DFT results

When trigonal Hg₂PbSeTe₂ (space group P3m1) is calculated with rVV10, the volume per atom is 29.9 A^3/atom.

When B5N2PAs2 (space group R3m) is calculated with HSE06, the ΔH_f is -0.04 eV atom⁻¹.

When monoclinic Br₂CaCl₄Pb₂ (space group Cm) is calculated with r2SCAN+rVV10, the CBM effective mass is 0.62 m_e.

When hexagonal PdSbSr (space group P6₃/mmc) is calculated with HSE06, the computed band gap E_g is 0.00 eV.

When rhombohedral BeCd₃STe₃ (space group R3m) is calculated with r2SCAN, the volumetric mass density is 5.366 g/cm3, the mean nearest-neighbor separation is 2.585 angstrom, the cell length a is 4.345 angstrom, the cell parameter along the c axis is 43.23 angstrom and the average nearest-neighbor distance at the 4-coordinate Be site is 2.562 angstrom.

When tetragonal Ge₃Nb₄Ni₄Si (space group I4mm) (+1.5% uniaxial strain along [110]) is calculated with MN15-L, the computed band gap E_g is 0.00 eV.

When tetragonal Co₂P₂Y (space group I4/mmm) (-2.4% biaxial strain in the (100) plane) is calculated with AM05, the D(E) averaged from about 0.2 eV below to about 0.2 eV above E_F is 0.554 states/eV per atom, the spin polarisation of the electronic states near the Fermi level is -17.98 % and the max. atomic spin moment m_s is 0.565 μB.

When CaCu5-type Pt₅Sr (-1.2% biaxial strain in the (10-10) plane) is calculated with HSE06, the D(E) averaged from about 0.2 eV below to about 0.2 eV above E_F is 0.465 states/eV per atom, the strain energy E_s is 5.494 meV per atom and the mean in-plane stress σ_∥ (positive = tensile) is -3.971 GPa.

We ran HSE12 on trigonal germanium phosphide (space group P3̄m1) (on the lattice of SiP) (remark: doubtful: the gap is so narrow that the bands may be crossed or inverted) and found that its computed minimum direct band gap is 2.214 eV. In the lab, unstrained GeP (C2/m) shows a band gap of 0.9 eV.

When NbMoN2 (space group Pmc21) is calculated with PBEsol, the D(E) averaged from about 0.2 eV below to about 0.2 eV above E_F is 0.400 states/eV per atom, the Hill-averaged shear modulus G_H is 206.3 GPa, the E_VRH is 519.1 GPa, the polycrystalline Poisson's ratio ν (Hill average) is 0.258, the aggregate compressional wave velocity V_P is 8.493 km s⁻¹ and the aggregate shear-wave velocity V_S is 4.849 km s⁻¹.

When monoclinic ordered GaP₀.₆As₀.₄ (space group Cm) is calculated with MACE-MPA-0 (machine-learned potential), the bulk modulus is 77 GPa.

We ran PBEsol on HfVSi (space group P4/nmm) and found that its volume per atom is 15.5 A^3/atom.